Computed values

Boltzmann transport at a constant relaxation time (r²SCAN's bands fitted to HSE06's, with spin-orbit coupling) gives monoclinic K2ThS3 in C2/m, No. 12 (temperature: 600, bands: hse06, doping: 19) a CRTA Seebeck coefficient α at 600 K for 10¹⁹ cm⁻³ electron doping of -455 uV/K, a conductivity mass of electrons (n = 10¹⁹ cm⁻³, T = 600 K) of 0.96 m0, a Fermi surface complexity factor at an electron concentration of 10¹⁹ cm⁻³ and 600 K of 2.4, a power factor S²σ at optimal electron doping at 600 K for a relaxation time of 10 fs of 26.6 μW/(cm K²), a best-axis power factor S²σ at optimal electron doping at 600 K for a relaxation time of 10 fs of 31.5 μW/(cm K²) and a peak σS² along the most favorable axis relative to σS² along the least favorable axis at equal n-type doping (600 K) of 1.4. r2SCAN predicts that Sc3AlSi2 in Cmcm has a rigidity modulus of 65 GPa and an E of 158 GPa. r²SCAN+rVV10 gives cubic La3AlO in Pm-3m, No. 221 a bulk modulus B_0 of 73 GPa. Boltzmann equation in PET-MAD, on a structure that the potential relaxed and DFT didn't, with Ga's mass set to 50.9 predicts that orthorhombic GaPO4 (gallium phosphate) in Cmcm, No. 63 (temperature: 300, mass of: Ga, mass: 50.9) has an average κ_L at room temperature (MLIP, BTE, one element's mass modified) of 8.61 W/m-K, a maximum directional κ_lat at room temperature from the phonon BTE with an ML potential and an artificial mass for one element of 10.33 W/m-K, a lattice thermal conductivity along the least conductive direction at room temperature (BTE, machine-learned potential, atomic mass of one element changed) of 6.09 W/m-K, a MLIP-BTE phonon thermal conductivity anisotropy factor (highest/lowest direction) at room temperature with one element's atomic mass modified of 1.70, an average isotopically pure lattice thermal conductivity at room temperature (BTE, machine-learning potential, atomic mass of one element changed) of 8.64 W/m-K and a mean frequency-normalised phonon broadening at room temperature from Boltzmann transport using an ML force field with one element's atomic mass artificially changed of 2.26 %. r2SCAN predicts that monoclinic In6Se7 in P21/m, No. 11 has a heat of formation of -0.65 eV atom⁻¹. derived from HSE06, and from the Bethe-Salpeter equation (on r²SCAN's bands, from G0W0's gap), with any spin-orbit correction gives polar orthorhombic zirconia an excitation energy of the lowest optically active exciton, including any spin-orbit correction of 5.43 eV. In the lab, Y2SiO5 (C2/c) shows a thermal conductivity of 1.95 W/(m K) (polycrystal, 295 K, hot disk) and a thermal conductivity of 3.5 W/(m K) (polycrystal, 295 K, approximate measured value quoted from Tian 2016). r2SCAN predicts that X2-yttrium orthosilicate has a κ_L along a at room temperature (BTE, r2SCAN) of 3.72 W/m-K, a b-axis κ_l at room temperature obtained by solving the BTE with the r²SCAN functional of 3.94 W/m-K, a κ_L along c at room temperature (r2SCAN-BTE) of 3.63 W/m-K, a phonon mean-free-path at a normalised accumulated thermal conductivity of 0.5 at room temperature (Peierls–Boltzmann equation, r²SCAN) of 27.7 nm, a directionally averaged lattice thermal conductivity κ_l at room temperature for a monoisotopic composition (Peierls–Boltzmann equation, r2SCAN) of 3.76 W/m-K and a Γ_4ph/Γ_total of heat-carrying phonons at room temperature (r2SCAN, BTE) of 7.0 %. Boltzmann equation in r²SCAN gives monoclinic CuPt2S4 in P2/m, No. 10 a coherence fraction κ_C/(κ_P + κ_C) at room temperature from r2SCAN BTE calculations of 1.51 %, a lattice thermal conductivity anisotropy ratio κ_max/κ_min at room temperature (BTE, r2SCAN) of 1.46, a κ_lat along the lowest-conductivity axis (T = 300 K, BTE, r²SCAN) of 8.04 W/m-K and a r2SCAN Boltzmann-equation mean phonon linewidth relative to frequency at room temperature of 1.12 %. HSE06 gives orthorhombic Zr3Sn7O20 in Cmmm, No. 65 a theoretical bandgap energy of 4.01 eV. Boltzmann equation in r²SCAN, with Mg's mass set to 112.4 predicts that Mg2Cd3TeS4 in Cmc21 (temperature: 300, grain: 20, mass of: Mg, mass: 112.4) has a direction-averaged κ_L (20 nm grains, 300 K, r²SCAN phonon BTE, one element's mass changed) of 1.29 W/m-K. r²SCAN+rVV10 predicts that rhombohedral KIn2Se2 in R-3m, No. 166 (no spin) has a mean atomic volume of 27.6 Å³ per atom. r2SCAN gives orthorhombic TiSnO4 in Cmmm, No. 65 (remark: without LO-TO splitting) a top zone-centre optical mode of 784 1/cm. Meep, on r²SCAN+rVV10 predicts that orthorhombic Li3Mg2Sn3 in Immm, No. 71 has a WGP extinction ratio at 193 nm of 3.3 dB and an optical transmission through the wire-grid polarizer (WGP) at 193 nm of 27 %. r2SCAN gives hexagonal PrNiZn in P-62m, No. 189 a mean atomic volume of 19.2 Å³ per atom. r2SCAN predicts that the (111) surface of NdPd2Sn2 in P4/nmm has a surface energy γ of 1.07 J m-2. an optimally tuned hybrid (PBE-based, with a spin-orbit correction) gives cubic CdSc2O4 in Fd-3m, No. 227 a theoretical lowest direct band gap minus fundamental band gap from the optimally tuned hybrid of 0.00 eV. r2SCAN gives tetragonal SrHg2In2 in I4/mmm, No. 139 a magnetic moment of 0.00 Bohr magnetons per atom. r2SCAN gives MnBe2 in P63/mmc a mean absorption cross section per unit volume of a small sphere in water at wavelengths from 400 to 700 nm of 14.5 μm² per μm³. In the lab, Sr2MgWO6 (I4/m) shows a highest zone-centre phonon of 857 cm⁻¹ (powder, Raman). HSE06 predicts that tetragonal strontium magnesium tungstate (remark: without LO-TO splitting) has a top zone-centre optical mode of 870 1/cm. PBEsol with the coupling to phonons gives orthorhombic SmPtGa in Pnma, No. 62 a Sommerfeld coefficient of 5.92 mJ/(mol K²). r2SCAN predicts that monoclinic IrMoO6 in P21/c, No. 14 has a heat of formation of -1.27 eV atom⁻¹. strained cells' levels (r²SCAN, without spin-orbit coupling) gives orthorhombic Mg2GeSe4 in Pnma, No. 62 a deformation potential E_def of the valence band of 1.9 eV. HSE06, with r²SCAN's spin-orbit correction predicts that orthorhombic ZrGeTe4 in Cmc21, No. 36 (wavelength: 2000, thickness: 2000, diameter: 20, bias: 3, gap: HSE06, bands: semilocal) has a theoretical band gap energy E_g of the photodiode material of 0.65 eV. r2SCAN gives a tetragonal SrTe2(100) slab in I4/mcm, No. 140 a surface energy γ of 0.44 J m-2.